DFT results

PET-MAD-S 1.6 (machine-learned potential) gives TiTaRuAl (P4mm) a shear modulus (Hill average) of 60.45 GPa, a Young's modulus (Hill average) of 159.9 GPa, an elastic constant C11 of 274.9 GPa, an elastic constant C12 of 101.3 GPa, an elastic constant C13 of 123.5 GPa and an elastic constant C33 of 153.9 GPa. PET-OMAD-S (machine-learned potential) predicts that face-centered cubic Li has a shear modulus (Hill average) of 6.43 GPa, a Young's modulus (Hill average) of 16.64 GPa, an elastic constant C11 of 17.21 GPa, an elastic constant C12 of 11.55 GPa, an elastic constant C44 of 11.04 GPa and a highest zone-centre vibration of the computed cell of 341.9 cm⁻¹. When Li (phase not stated) is measured, the shear modulus is 4.24 GPa (83 K) and the Young's modulus is 11.5 GPa (83 K, low reliability). DFT-PBEsol predicts that tetragonal LiInO2 has a shear modulus (Hill average) of 57.32 GPa, a Young's modulus (Hill average) of 145.0 GPa, an elastic constant C11 of 215.7 GPa, an elastic constant C12 of 120.7 GPa and an elastic constant C13 of 72.39 GPa. DFT-PBEsol gives rocksalt SrTe (Fm-3m) (under biaxial strain of +2.4% in the (111) plane) a shear modulus (Hill average) of 20.71 GPa, a Young's modulus (Hill average) of 51.12 GPa, an energy relative to the unstrained cell of 7.018 meV/atom, a mean in-plane stress, positive in tension of 1.286 GPa and a Poisson's ratio (Hill average) of 0.234. DFT-PBE predicts that galena (PbS) (Fm-3m) has a shear modulus (Hill average) of 30.34 GPa, a Young's modulus (Hill average) of 76.46 GPa, an elastic constant C11 of 125.7 GPa, an elastic constant C12 of 16.86 GPa, an elastic constant C44 of 20.08 GPa and a highest zone-centre vibration of the computed cell of 107.9 cm⁻¹. As measured, it has a shear modulus of 31.9 GPa (galena, single crystal, 298 K), a Young's modulus of 84 GPa (cubic, polycrystal, 293 K), a C11 of 127 GPa (galena, single crystal, 298 K), a C12 of 29.8 GPa (300 K) and a C44 of 23 GPa (300 K). DFT-PBE gives B2 RhAl a shear modulus (Hill average) of 90.85 GPa, a Young's modulus (Hill average) of 236.0 GPa, an elastic constant C11 of 288.1 GPa, an elastic constant C12 of 149.5 GPa, an elastic constant C44 of 108.9 GPa and a Poisson's ratio (Hill average) of 0.299. PET-OMAD-S (machine-learned potential) gives ordered In0.5Ga0.5N (I-42d) a shear modulus (Hill average) of 72.16 GPa, a Young's modulus (Hill average) of 187.0 GPa, an elastic constant C11 of 214.7 GPa, an elastic constant C12 of 123.4 GPa, an elastic constant C13 of 124.2 GPa and an elastic constant C33 of 201.2 GPa. PET-OMAD-S (machine-learned potential) gives MoAlB MAB phase (Cmcm) a shear modulus (Hill average) of 141.4 GPa, a Young's modulus (Hill average) of 343.3 GPa, a Poisson's ratio (Hill average) of 0.214, a longitudinal speed of sound in a polycrystal of 7.758 km/s, a transverse speed of sound in a polycrystal of 4.679 km/s and an elastic Debye temperature of 683.1 K. In experiments on MoAlB (Cmcm), the shear modulus is 151.2 GPa (layered orthorhombic MoAlB, ceramic, 300 K, resonant ultrasound spectroscopy), the Young's modulus is 372.9 GPa (layered orthorhombic MoAlB, ceramic, 300 K, resonant ultrasound spectroscopy) and the Debye temperature is 675.7 K (layered orthorhombic MoAlB, ceramic, calorimetric, relaxation calorimetry). PET-OMAD-S (machine-learned potential) predicts that TiTa2Ru3 (P4/mmm) has a shear modulus (Hill average) of 73.01 GPa, a Young's modulus (Hill average) of 198.9 GPa, an elastic constant C11 of 344.4 GPa, an elastic constant C12 of 148.8 GPa, an elastic constant C13 of 219.1 GPa and an elastic constant C33 of 300.8 GPa. SevenNet-l3i5 (machine-learned potential) gives TiNb2CN2 (P-6m2) a shear modulus (Hill average) of 107.0 GPa, a Young's modulus (Hill average) of 279.2 GPa, an elastic constant C11 of 369.8 GPa, an elastic constant C12 of 164.8 GPa, an elastic constant C13 of 122.8 GPa and an elastic constant C33 of 623.7 GPa. DFT-PBEsol predicts that ordered Cd0.5Zn0.5Se0.5Te0.5 (R3m) has a shear modulus (Hill average) of 17.78 GPa, a Young's modulus (Hill average) of 47.50 GPa, an elastic constant C11 of 71.92 GPa, an elastic constant C12 of 33.92 GPa, an elastic constant C13 of 33.69 GPa and an elastic constant C33 of 90.63 GPa. DFT-PBEsol gives zinc-blende GaSb (F-43m) (-2% biaxial strain in the (001) plane) a shear modulus (Hill average) of 31.33 GPa, a Young's modulus (Hill average) of 79.63 GPa, an energy relative to the unstrained cell of 6.615 meV/atom, a mean in-plane stress, positive in tension of -1.795 GPa, a Poisson's ratio (Hill average) of 0.271 and a longitudinal speed of sound in a polycrystal of 4.177 km/s. When unstrained GaSb (F-43m) is measured, the shear modulus is 34.2 GPa (isotropic average of measured elastic constants) and the longitudinal speed of sound is 4.26 km/s (298 K). When unstrained GaSb (cubic, F-43m) is measured, the Young's modulus is 76 GPa (298 K). When unstrained GaSb (zincblende, F-43m) is measured, the Poisson's ratio is 0.31. PET-OMat-S (machine-learned potential) predicts that L12 ZrIr3 (Pm-3m) has a shear modulus (Hill average) of 154.4 GPa, a Young's modulus (Hill average) of 386.9 GPa, an elastic constant C11 of 400.6 GPa, an elastic constant C12 of 191.0 GPa, an elastic constant C44 of 200.1 GPa and a Poisson's ratio (Hill average) of 0.253. PET-OMAD-S (machine-learned potential) gives AlB2-type TiB2 a shear modulus (Hill average) of 248.4 GPa, a Young's modulus (Hill average) of 555.1 GPa, an elastic constant C11 of 635.3 GPa, an elastic constant C12 of 61.73 GPa, an elastic constant C13 of 90.29 GPa and an elastic constant C33 of 443.8 GPa. In experiments on it, the shear modulus is 237 GPa (ceramic), the Young's modulus is 560 GPa (hexagonal), the C11 is 654.4 GPa (single crystal, 300 K), the C12 is 48 GPa (single crystal, dynamic resonance), the C13 is 93 GPa (single crystal, dynamic resonance) and the C33 is 440 GPa (single crystal). MACE-MPA-0 (machine-learned potential) predicts that IrCu (P4/mmm) has a shear modulus (Hill average) of 65.58 GPa, a Young's modulus (Hill average) of 178.8 GPa, an elastic constant C11 of 356.0 GPa, an elastic constant C12 of 175.4 GPa, an elastic constant C13 of 186.0 GPa and an elastic constant C33 of 219.1 GPa. DFT-PBEsol gives α-AlF3 (R-3c) a shear modulus (Hill average) of 62.52 GPa, a Young's modulus (Hill average) of 123.8 GPa, an elastic constant C11 of 110.1 GPa, an elastic constant C12 of -41.46 GPa and an elastic constant C13 of 28.78 GPa. DFT-PBEsol gives hcp Y a shear modulus (Hill average) of 27.15 GPa, a Young's modulus (Hill average) of 67.14 GPa, an elastic constant C11 of 76.98 GPa, an elastic constant C12 of 24.39 GPa, an elastic constant C13 of 23.67 GPa and an elastic constant C33 of 85.04 GPa. In the lab, it shows a shear modulus of 25.5 GPa (α), a Young's modulus of 63.5 GPa (CRC handbook value), a C11 of 80.3 GPa (hexagonal, single crystal, 200 K), a C12 of 28.5 GPa (hcp, single crystal, 350 K), a C13 of 20 GPa (hexagonal, single crystal, 298 K) and a C33 of 76.9 GPa (295 K, measured values compiled by Hearmon). DFT-PBEsol predicts that ordered Cd0.5Hg0.5Se (P-4m2) has a shear modulus (Hill average) of 14.70 GPa, a Young's modulus (Hill average) of 40.29 GPa, an elastic constant C11 of 76.72 GPa, an elastic constant C12 of 32.63 GPa, an elastic constant C13 of 46.35 GPa and an elastic constant C33 of 62.28 GPa. PET-OMAD-S (machine-learned potential) gives AuAgCd2 (Fm-3m) a shear modulus (Hill average) of 17.78 GPa, a Young's modulus (Hill average) of 50.36 GPa, an elastic constant C11 of 102.3 GPa, an elastic constant C12 of 98.83 GPa, an elastic constant C44 of 51.25 GPa and a Poisson's ratio (Hill average) of 0.416. DFT-PBEsol gives tetragonal SiS2 (I-42d) (-3% biaxial strain in the (001) plane) a shear modulus (Hill average) of 20.50 GPa, a Young's modulus (Hill average) of 49.96 GPa, an elastic constant C11 of 56.05 GPa, an elastic constant C12 of -1.31 GPa and an elastic constant C13 of 31.51 GPa. SevenNet-l3i5 (machine-learned potential) predicts that MgGeN2 (P3m1) has a shear modulus (Hill average) of 64.62 GPa, a Young's modulus (Hill average) of 167.4 GPa, an elastic constant C11 of 239.0 GPa, an elastic constant C12 of 110.5 GPa, an elastic constant C13 of 70.54 GPa and an elastic constant C33 of 248.9 GPa. PET-OMAD-S (machine-learned potential) predicts that ordered ZnTe0.5Se0.5 (P-4m2) has a shear modulus (Hill average) of 25.43 GPa, a Young's modulus (Hill average) of 66.09 GPa, a highest zone-centre vibration of the computed cell of 197.1 cm⁻¹, an energy of mixing from ZnSe and ZnTe in the F-43m structure of 22.33 meV/atom, a Poisson's ratio (Hill average) of 0.300 and a longitudinal speed of sound in a polycrystal of 3.994 km/s. DFT-PBEsol gives InB2N2P (I-4m2) a shear modulus (Hill average) of 118.1 GPa, a Young's modulus (Hill average) of 293.1 GPa, an elastic constant C11 of 361.3 GPa, an elastic constant C12 of 48.70 GPa, an elastic constant C13 of 127.7 GPa and an elastic constant C33 of 380.6 GPa. DFT-PBE gives ordered CsI0.5Cl0.5 (P4/mmm) a shear modulus (Hill average) of 8.63 GPa, a Young's modulus (Hill average) of 22.11 GPa, a Poisson's ratio (Hill average) of 0.281, a longitudinal speed of sound in a polycrystal of 2.590 km/s, a transverse speed of sound in a polycrystal of 1.429 km/s and an elastic Debye temperature of 136.3 K.